{"formula": "RuRhSb2", "sg": "P21/m", "xc": "r2SCAN+rVV10", "calculated electronic band gap [eV]": 0.00}
{"formula": "AlNiCe", "sg": "P6̄2m", "xc": "r²SCAN", "calculated electronic band gap [eV]": 0.00}
{"formula": "YBi2O4Br", "sg": "P4/mmm", "xc": "r²SCAN", "calculated electronic band gap [eV]": 1.81}
{"formula": "LiBC₂", "sg": "Cmcm", "xc": "r²SCAN", "calculated electronic band gap [eV]": 0.14}
{"formula": "ordered Mg₀.₅Zn₀.₅O", "sg": "Pna2₁", "xc": "HSE", "calculated electronic band gap [eV]": 3.89, "measured": "Mg0.5Zn0.5O (alloy, P63mc): band gap 4.5 eV (film)"}
{"formula": "Cs3Na3As2", "sg": "R-3m", "xc": "G0W0 with spin-orbit coupling", "calculated electronic band gap [eV]": 1.09}
{"formula": "AlAuGeSe₄", "sg": "Pc", "xc": "r²SCAN", "calculated electronic band gap [eV]": 1.66}
{"formula": "IrLi₂F", "sg": "P6₃/mmc", "xc": "optB86b-vdW", "calculated electronic band gap [eV]": 0.00}
{"formula": "KNaSb2S4", "sg": "P-1", "xc": "G0W0 with spin-orbit coupling", "calculated electronic band gap [eV]": 2.24}
{"formula": "LiCsO", "sg": "Cmce", "xc": "G0W0 with spin-orbit coupling", "calculated electronic band gap [eV]": 4.34}
{"formula": "TlKCl₂", "sg": "Fm3̄m", "xc": "DD-r2SCANH with spin-orbit coupling", "calculated electronic band gap [eV]": 5.61}
{"formula": "CuKSe", "sg": "P6₃/mmc", "xc": "an optimally tuned hybrid with spin-orbit coupling", "calculated electronic band gap [eV]": 2.10}
{"formula": "GaSI", "sg": "Pca21", "xc": "HSE06+D3", "calculated electronic band gap [eV]": 3.26}
{"formula": "Ca₃H₉B₂As", "sg": "P2₁", "xc": "HSE", "calculated electronic band gap [eV]": 2.54}
{"formula": "gruzdevite (Hg₃Cu₆Sb₄S₁₂)", "xc": "HSE", "calculated electronic band gap [eV]": 1.11}
{"formula": "BaK₃SbTe", "sg": "Pmmn", "xc": "HSE", "calculated electronic band gap [eV]": 1.22}